DFT results

the (110) c-boron nitride surface (3.8 Å film) was studied in DFT (PBEsol), where its ionization potential equals 6.26 eV.

P_S (site 3 of 4) in NbMo3S8 (Pmm2) (6.25% P) was studied in r2SCAN meta-GGA (remark: doubtful), where its mean density of states in a window of roughly ±0.4 eV centred on E_F equals 0.323 states/eV per atom.

Within BLYP, the (10-10) NiAs-type nickel selenide surface (15.8 Å film) is found to have a γ_surf of 0.34 J/m².

the (11-20) Hg2AsI surface (R3m) (6.7 Å film) was studied in DFT (PBEsol), where its ionization potential equals 5.51 eV.

ZrSSe (P3m1) was studied in HSE06@PBE, where its calculated smallest direct gap equals 2.328 eV.

Within DFT (PBE), Cd substituting for Bi in a sheet of GeBi2Te4 (under +1% of biaxial strain in its plane, 1 in 8) is found to have a maximum local spin moment of 0.111 μB.

the (110) rock-salt sodium bromide surface (8.5 Å film) was studied in PBE+D4, where its calculated smallest direct gap equals 3.677 eV. Measurements on bulk NaBr (Fm-3m) find a band gap of 7.1 eV.

Within DFT (PBE), Va_C[0] (site 2 of 2) in tantalum carbide (TaC) (P6_3mc) (32-atom cell) is found to have a mean density of states in a window of roughly ±0.4 eV centred on E_F of 0.423 states/eV per atom.

β-cobalt was studied in r2SCAN meta-GGA, where its magnetic moment equals 1.81 μB per atom. When Co (Fm-3m) is measured, the saturation moment per atom is 1.7 μB (fcc, approximate value).

Within DFT (PBEsol), the (110) rock-salt tin selenide surface (14.9 Å film) is found to have a work function φ of 4.14 eV. In experiments on SnSe (Pnma), the work function is 3.9 eV.

Within rVV10, Bi_Te (next to 3 Sc) in ScGe2SbTe5 (P3m1) (1 in 20) (remark: doubtful) is found to have a c-axis lattice parameter of 17.34 Å.

A neutral Co vacancy in NiCoSi4 (R-3m) (24-atom cell) was studied in SCAN, where its mean density of states in a window of roughly ±0.4 eV centred on E_F equals 0.241 states/eV per atom.

Within PET-OMat-S (machine-learned potential), Be2Zn4TeS2Se3 (Cm) is found to have a K_0 of 60 GPa.

Within DFT (PBE), Zr3WRu2Si3 (Amm2) is found to have a mean density of states in a window of roughly ±0.4 eV centred on E_F of 0.389 states/eV per atom.

Within HSE06@PBE, Va_Se[0] (site 4 of 5) in ordered Cd0.2Zn0.8Se (Cm) (30-atom cell) is found to have a calculated largest spacing between adjacent energy levels near the Fermi level of 1.913 eV and a calculated electronic gap between occupied and empty levels of 1.913 eV. In the lab, Cd0.2Zn0.8Se (alloy, zincblende, F-43m) shows a band gap of 2.37 eV (film, 300 K, spectroscopic ellipsometry).

Within DFT (PBEsol), Va_Al[0] in aluminum arsenide (AlAs) (Pa-3) (32-atom cell) is found to have a mean radial displacement of the defect's first coordination shell (positive outward) of -0.060 Å and a max. displacement of host atoms of 0.390 Å.